First-principles data

| compound | space group | theory | remark | energy of formation [eV per atom] | experimental value |
|---|---|---|---|---|---|
| GeSc2Te4 | R-3m, No. 166 | PBEsol | - | -0.3 | - |
| cubic perovskite CaSnO3 | - | WC | - | -2.2 | - |
| AlYO3 | P3m1, No. 156 | PBEsol | - | -3.1 | AlYO3 (perovskite, Pnma): formation enthalpy = -3.7589 eV/atom (298 K) |
| Pb2HfTiO6 | Fm-3m, No. 225 | PBEsol | - | -2.5 | - |
| Pb3HfSn2O9 | Cmmm, No. 65 | r²SCAN | - | -2.0 | - |
| Co3Ni4Fe | P2/m, No. 10 | optB88-vdW | doubtful: it includes the strain energy of another functional's geometry | 0.0 | - |
| beta-Lu2Si2O7 | - | PBEsol | - | -3.3 | - |
| SiGe9 | Imm2, No. 44 | PBEsol | - | 0.0 | - |
| InGa2As2P | P3m1, No. 156 | PET-OMat-S (machine-learned potential) | - | -0.3 | - |
| Sn2SSe3 | P-6m2, No. 187 | PBE+D3(BJ) | doubtful: it relaxed to a cell whose proportions differ from the given one's by over 8% | -0.2 | - |
| Sn2ZnS2Se | Imm2, No. 44 | vdW-DF-cx | - | -0.4 | - |
| TlGaSb2 | P4/mmm, No. 123 | PBEsol | - | 0.1 | - |
| Ge6SeTe5 | Cm, No. 8 | PET-OMat-S (machine-learned potential) | - | -0.1 | - |
| B2PSb | P3m1, No. 156 | PBEsol | doubtful: it includes the strain energy of another functional's geometry | 0.1 | - |
| WCrO6 | Pmm2 | PBEsol | - | -1.8 | - |
| HfMoC | P3m1, No. 156 | SevenNet-l3i5 (machine-learned potential) | - | -0.5 | - |
| W3Ta4 | R3m | PET-OMat-S (machine-learned potential) | - | 0.3 | - |
| Ba2PbSnO6 | P4/mmm, No. 123 | PBE | doubtful: it includes the strain energy of another functional's geometry | -1.8 | - |
| Sr2TiSnO6 | Pmm2, No. 25 | PBE | - | -2.6 | - |
| SnNb2CGe2 | I-4m2, No. 119 | PBE | doubtful: it includes the strain energy of another functional's geometry | 0.3 | - |
| Y2In3AlN6 | Amm2, No. 38 | PBE | doubtful: it includes the strain energy of another functional's geometry | -0.5 | - |
| TiCu | P-6m2, No. 187 | RPBE | - | 0.1 | TiCu (P4/nmm): formation enthalpy = -22.2 kJ/mol (powder, calorimetry) |
| Pb2SSeTe2 | C2/m, No. 12 | PBEsol | doubtful: it includes the strain energy of another functional's geometry | 0.0 | - |
| Hg2SSe | P3m1, No. 156 | PBEsol | - | -0.2 | - |
| Eu3Ga2Al3 | P63/mmc, No. 194 | PBE+U | - | -0.4 | - |
| LaCN | C2/m, No. 12 | r²SCAN+SOC | doubtful: it includes the strain energy of another functional's geometry | -0.7 | - |
| MoTeO6 | Pmn21 | rev-vdW-DF2 | - | -1.4 | - |
| Bi3Sb3Se4Te5 | Cm, No. 8 | PET-OMat-S+D3(BJ) (machine-learned potential) | - | -0.2 | - |
| Ba2SnGeF12 | C2/m, No. 12 | PET-MAD-S 1.6 (machine-learned potential) | - | -3.4 | - |
| K2Mn3HfF12 | R-3m, No. 166 | PBE+U | - | -3.3 | - |
| V2N | I41/amd, No. 141 | PW91 | doubtful: it includes the strain energy of another functional's geometry | -1.0 | V2N (P-31m): formation enthalpy = -264.5 kJ/mol (298 K) |
| TiBiSc2O6 | R3, No. 146 | revPBE | doubtful: it includes the strain energy of another functional's geometry | -2.5 | - |